When CsPN2 (Fd-3m, no. 227) is calculated with PET-OMat-S (machine-learned potential), the longitudinal wave speed c_L in a polycrystal is 7.560 km s⁻¹, the transverse elastic wave velocity in the polycrystal is 4.537 km s⁻¹ and the Debye temperature derived from elastic moduli is 617.1 K.

We ran MACE-MPA-0 (machine-learned potential) on SrZn3O4 (Pm-3m) (remark: without LO-TO splitting) and found that its highest optical phonon frequency at Γ is 558 cm^-1.

We ran HSE06 on BaNiCl6 (R-3m) and found that its V/N is 25.9 Å^3/atom.

When the magnesium cadmium oxide MgCdO2 (R3m, no. 160) is calculated with DD-r²SCANH, the calculated direct gap E_g,dir is 2.770 eV.

We ran PBEsol on CsRbAgSb (Ama2) (+3% biaxial strain in the (001) plane) and found that its lowest Γ-point phonon frequency excluding acoustic modes (imaginary reported as negative) is 28.00 cm^-1.

We ran PBEsol on TaFePtPd (I-4m2) and found that its density of states within about 0.2 eV of the Fermi energy is 1.093 states/eV per atom, its average Fermi velocity is 2.440 10⁵ m/s, its spin polarization near E_F is -68.63 % and its largest local magnetic moment (spin contribution) is 2.038 μB.

We ran SevenNet-0 (machine-learned potential) on the lanthanum platinum arsenide LaPtAs (I41md, no. 109) (+1.5% equibiaxial strain in (110)) and found that its strain energy per atom is 3.631 meV/atom and its direction-averaged in-plane stress σ_ip (positive for tension) is 1.669 GPa.

When ZrMn2O6 (P-31m) (at 10 GPa) is calculated with r²SCAN0 (remark: not the ground state), the largest local magnetic moment (spin contribution) is 2.900 μB.

When GeSbSe3 (R-3, no. 148) is calculated with rVV10, the G_Hill is 15.72 GPa, the Hill-averaged Young's modulus is 40.46 GPa, the elastic stiffness coefficient c11 is 73.26 GPa, the elastic stiffness coefficient c12 is 26.29 GPa, the elastic stiffness coefficient c13 is 17.69 GPa and the elastic stiffness coefficient c33 is 36.04 GPa.

We ran r²SCAN-L on Mg3BeSeTe3 (Pmm2, no. 25) and found that its ΔH_f is -0.93 eV per atom.

When the Rh-Co-Ni compound Rh2Co3Ni (C2/m, no. 12) (under uniaxial strain of -1% in the [001] direction) is calculated with SevenNet-l3i5 (machine-learned potential), the strain energy per atom is 0.469 meV/atom and the uniaxial stress (tension positive) is -1.191 GPa.

We ran r²SCAN on the Mo-Au-Al compound MoAu6Al (P4/mmm, no. 123) (remark: not the ground state) and found that its net spin moment is 0.38 μB/atom.

When the cesium iridium sulfide CsIrS2 (R-3m, no. 166) is calculated with SOGGA, the incompressibility is 81 GPa.

We ran PET-MAD-S 1.6 (machine-learned potential) on YSeF (P63mc) and found that its ΔH_f is -3.12 eV per atom.

When Y2GaSi2 (P4/mbm) is calculated with LDA (VWN) (remark: doubtful: the k-mesh, or the interpolation on it, may be too coarse), the density of states within about 0.2 eV of the Fermi energy is 0.402 states/eV per atom.

When the sodium tin cadmium telluride Na2SnCd2Te4 (C2/m, no. 12) is calculated with LDA, the V/N is 29.5 Å^3/atom.

When the calcium gold phosphide CaAu4P2 (R-3m, no. 166) is calculated with MACE-MPA-0 (machine-learned potential), the ΔH_f is -0.21 eV per atom.

When the magnesium cadmium zinc selenide Mg3CdZn2Se6 (P1, no. 1) is calculated with vdW-DF2, the m_e* is 0.12 m0.

We ran MACE-MPA-0 (machine-learned potential) on YNiAl5 (P4/mmm) and found that its elastic stiffness coefficient c44 is 75.05 GPa, its Poisson's ratio ν_H in the Hill approximation is 0.196, its longitudinal wave speed c_L in a polycrystal is 7.179 km s⁻¹, its transverse elastic wave velocity in the polycrystal is 4.415 km s⁻¹ and its Debye temperature derived from elastic moduli is 561.0 K.

When the Zr-Cd compound Zr5Cd (Cmmm, no. 65) is calculated with PBEsol, the ΔH_f is -0.06 eV per atom.

When Hf6Ag5Au (Cmm2) is calculated with vdW-DF-cx, the density of states within about 0.4 eV of the Fermi energy is 0.509 states/eV per atom.

When La2Al2S (R-3m) (on the lattice of La2Al2Se) is calculated with HSE06, the density of states within about 0.2 eV of the Fermi energy is 0.314 states/eV per atom.

When the scandium selenide Sc2Se3 (P-3m1, no. 164) is calculated with LDA, the m_e* is 0.57 m0.

When NO2 (Im-3) at ambient pressure is measured, the volume is 12.94 Å³/atom (100 K, diffraction). We ran r²SCAN+D3(BJ) on NO2 (Im-3, no. 204) (at a pressure of 1 GPa) and found that its V/N is 11.8 Å^3/atom.